Crystal  Symmetry  Case  Theory  Remark  Result  expt.
cobalt gallate (CoGa2O4)  #74  -  PBE0  -  ε_s 10  CoGa2O4 (spinel, Fd-3m): static permittivity = 9.2
orthorhombic perovskite strontium zirconium trioxide  #62  -  DFT (PBE)  -  heat of formation -3.3 eV per atom  formation enthalpy = -1767.3 kJ/mol (298 K)
PrPt  #62  -  MACE-MPA-0 (a learned potential that was trained on PBE), at its own relaxed structure and not DFT's  -  mean atomic volume 25 Å³/atom  -
A15 V3Si  Pm-3n  -  vdW-DF-cx  -  m_spin(V) 0.00 Bohr magnetons  -
Ag2VI3O11  #61  on the r2SCAN+rVV10 structure  TASK  -  theoretical E_g^dir 0.98 eV  -
titanium carbosilicide MAX phase  -  -  DFT-LDA  -  length of lattice vector a 3.021 Å; cell length c 17.434 Å  a = 3.067, c = 17.671 Å (312 MAX phase)
spinel mercury chromium selenide  -  -  HSE06+D3  D3 may have made this false  mean atomic volume 22 Å³/atom  -
rhombohedral dibismuth triselenide  -  -  optB86b-vdW  -  v_L 2.90 km/s; speed of sound (shear) 1.69 km/s; Debye temperature θ_D 175 K  Debye temperature = 182 K (calorimetric, low-temperature specific heat)